First-principles data

C18H10Cl2O2S2 (P-1) by r2SCAN+rVV10 => computed band gap 1.4 eV; vs expt.: optical gap 2.08 eV (295 K, optical spectroscopy)
trigonal CrSe4Te2W2 (P3m1), ε_biax = +1.5% in the (0001) plane by GW (G0W0@PBE) => computed band gap 0.8 eV